Simulation summary

SevenNet-l3i5+D3(BJ) (machine-learned potential) gives P4S5 (P21/m) (+5.4% shear strain between [100] and [010]) (remark: doubtful: it relaxed to a cell whose proportions differ from the given one's by over 8%) a strain-induced change in total energy of 1.673 meV per atom and a τ of 0.445 GPa.

PBEsol predicts that InAl5N6 (#146) has a me* of 0.29 mₑ.

r²SCAN+D3(BJ) predicts that WSeTe (#164) has an enthalpy of formation of -0.3 eV atom⁻¹.

r²SCAN+rVV10 predicts that PtTe2 (#164) (at 3 GPa) has a mean atomic volume of 24 Å3/atom. As measured, PtTe2 (P-3m1) at ambient pressure has a volume of 24.43 Å³/atom (diffraction).

PBE predicts that CaAgAs (#189) (+1.6% biaxial strain in the (0001) plane, other dimensions held) has a mean nearest-neighbour (NN) spacing of 2.884 Å, a minimum distance from Ag to its nearest neighbors of 2.806 Å and a distance from Ag to its farthest first-shell neighbor of 3.411 Å.

PBEsol gives BaNa2S2 (#164) a hole eff. mass (directional harmonic avg.) of 0.918 mₑ, a G_Hill of 21.46 GPa, an E_Hill of 53.95 GPa, a second-order elastic constant C11 of 64.74 GPa and a second-order elastic constant C12 of 22.37 GPa.

PBE+U predicts that LiCdCrF6 (#163) has an enthalpy of formation of -2.9 eV atom⁻¹.

LDA gives ZrTiSi2 (Cmmm) a mean atomic volume of 16 Å3/atom.

PBE predicts that SrBiNO2 (#140) (at 2.5 GPa) (remark: doubtful) has a D(E) averaged from about 0.2 eV below to about 0.2 eV above EF of 0.578 states/eV per atom.

PBEsol gives MnCo2Ge (#225) a D(E) averaged from about 0.2 eV below to about 0.2 eV above EF of 0.335 states/eV per atom, an average electron speed at the Fermi level of 4.919 10⁵ m/s, a spin polarization near the Fermi level of 95.42 % and a largest local spin magnetic moment μ_spin of 2.988 Bohr magnetons. When it is measured, the ordered moment is 3.25 μB (for Mn, XMCD).

PBE gives YGa5N6 (P3m1) a hole eff. mass (directional harmonic avg.) of 0.619 mₑ.

PET-MAD-S 1.6 (machine-learned potential) predicts that rock-salt TiN (#225) (+2.4% biaxial strain in the (111) plane) has a mean atomic volume of 10 Å3/atom. As measured, unstrained TiN (Fm-3m) has a volume of 9.51 Å³/atom (diffraction).